DFT results

HSE06+D3 predicts that C4H5O2N3 [P1] has a calculated smallest direct band-gap energy Eg,dir of 4.08 eV, a crystallographic density Dx of 1.64 g/cm^3 and an energy above the convex hull of competing phases of 114 meV/atom.
r2SCAN+rVV10 gives KSrP [Pnma] a crystallographic density Dx of 2.79 g/cm^3 and an atomisation energy per atom of 3.07 eV per atom.
r2SCAN+rVV10 gives RbBF4 (rubidium fluoroborate) [I4_1/amd] an ε(0) of 3.6.
DFT (r2SCAN) gives Ti2CH [R-3m] a cell volume per atom of 9.9 A^3/atom.
DFT (r2SCAN) predicts that Al7Si [Fm-3m] has a net magnetization of 0.00 μB per atom.
r2SCAN+rVV10, from the optical spectrum predicts that Li2CdZn [F-43m] has a plasma frequency of the Drude term of 7.81 eV.
HSE06 with spin-orbit coupling gives KSbS2 [P2_1/c] a calculated band gap of 2.29 eV. When KSbS2 (C2/c) is measured, the band gap is 1.67 eV (polycrystal, 300 K, database entry flagged as not calculated).
DFT (r2SCAN) gives SbBO3 [P2_1] an ε∞ of 3.66.
r2SCAN, for the best-conducting or the mean polarisation gives Sc2MgGaC [P4/mmm] an Epl of the lowest plasmon mode (best-conducting or average polarization) of 13.39 eV.
DFT (r2SCAN) predicts that CaRh3B2 [P6/mmm] has a crystallographic density Dx of 7.88 g/cm^3, an energy above the convex hull of competing phases of -9 meV/atom, an atomisation energy per atom of 5.80 eV per atom and a density of states at the Fermi energy of 0.18 per eV per atom.
PBEsol, from the optical spectrum predicts that Y3Pd2Pt4In3 [P-3m1] (wavelength: 633, thickness: 10) has a plasma frequency of the Drude term of 5.00 eV.
r2SCAN+rVV10 predicts that BaPb2I6 [P-31m] has a net magnetization of 0.00 μB per atom.
PBEsol, for the best-conducting or the mean polarisation gives LiMoO3 [Pnma] (wavelength: 633, thickness: 10) an Epl of the lowest plasmon mode (best-conducting or average polarization) of 1.96 eV.
hybrid DFT (HSE06) predicts that Na2Li2Cu2Se3 [Immm] has a calculated smallest direct band-gap energy Eg,dir of 1.61 eV, a crystallographic density Dx of 4.22 g/cm^3 and an energy above the convex hull of competing phases of 17 meV/atom.
r2SCAN with independent particles and HSE06's gap, where absorption reaches 1 per μm predicts that Na3Ga3S4 [C2/m] (gap: HSE06, wavelength: 1550, thickness: 500) (remark: by direct transitions alone, 0.10 eV above the indirect gap) has a photon energy at which the absorption coefficient reaches 1 μm⁻¹ of 2.09 eV.
DFT (r2SCAN) gives Ti3HgO [Pm-3m] a crystallographic density Dx of 8.17 g/cm^3 and a density of states at the Fermi energy of 0.411 per eV per atom.